Simulation summary

crystal & space group & case & functional & atomic volume [Å^3/atom] & lab value \\
\hline
tetragonal ordered Sn0.5Ge0.25Si0.25O2 & I-4, No. 82 & - & DFT (PBE) & 10.6 & - \\
rhombohedral ordered NaTa0.5Nb0.5O3 & R3, No. 146 & - & r2SCAN meta-GGA & 12.8 & - \\
wurtzite CdTe & - & - & DFT (PBE) & 36.5 & CdTe (F-43m): volume = 34.01 Å³/atom (diffraction) \\
monoclinic PbCd3Se4 & Cm, No. 8 & -2.4% biaxial strain in the (100) plane & PET-OMat-S+D3(BJ) (machine-learned potential) & 27.7 & - \\
GeSi5N8 & R-3m & - & MACE-MPA-0 (machine-learned potential) & 8.7 & - \\
trigonal MoNbN2 & P321, No. 150 & - & DFT (PBE) & 11.3 & - \\
orthorhombic NbRuO4 & Cmmm, No. 65 & +1% biaxial strain in the (010) plane & r2SCAN meta-GGA & 11.4 & - \\
rhombohedral NaRh3Cr2O8 & R3m, No. 160 & - & PBE+U & 11.8 & - \\
CdHgSe2 & P-4m2 & - & r2SCAN meta-GGA & 29.3 & - \\
cubic vacancy-ordered double perovskite Rb2SnI6 & - & - & DFT (PBEsol) & 41.9 & volume = 43.36 Å³/atom (diffraction) \\
tetragonal TiWAl6 & P4/mmm, No. 123 & - & PET-MAD-S 1.6 (machine-learned potential) & 15.1 & - \\
tetragonal ordered Li2ZrSi0.5Ge0.5O5 & P-4m2, No. 115 & - & DFT (PBEsol) & 11.2 & - \\
trigonal ordered Zn0.25Cd0.25Hg0.5S0.5Te0.5 & P3m1, No. 156 & -1% biaxial strain in the (0001) plane & PET-OMat-S (machine-learned potential) & 29.5 & - \\
InGa3N2As2 & Pm & -0.5% uniaxial strain along [010] & WC & 18.0 & - \\
2H-SnS2 & - & +3% biaxial strain in the (0001) plane & PBE+D3(BJ) & 23.2 & - \\
tetragonal Sr2ZrRuO6 & P4/mmm, No. 123 & started as P4mm & MACE-MPA-0 (machine-learned potential) & 13.8 & - \\
SnGe5Si2 & P3m1 & -1.5% uniaxial strain along [0001] & GFN1-xTB (tight binding) & 24.3 & - \\
monoclinic ordered GaAs0.5P0.5 & P21/m, No. 11 & - & PET-MAD-S 1.6 (machine-learned potential) & 21.6 & - \\
rhombohedral AgYS2 & R-3m, No. 166 & - & DFT (PBE) & 21.6 & - \\
cubic La2CuTiSe6 & Fm-3m, No. 225 & - & DFT (PBEsol) & 22.9 & - \\
ZnGeO3 ilmenite & - & -1% uniaxial strain along [1-100] & rigid-ion Morse (force field) & 9.7 & - \\
orthorhombic Ni2FeCo & Pmm2, No. 25 & - & MEAM (force field) & 11.3 & - \\
KMnSO4 & Pnma & - & PBE+U & 17.1 & - \\
SrCaC2O6 & Pmc21 & - & CHGNet 0.3.0 (machine-learned potential) & 12.8 & volume = 12.24 Å³/atom (diffraction) \\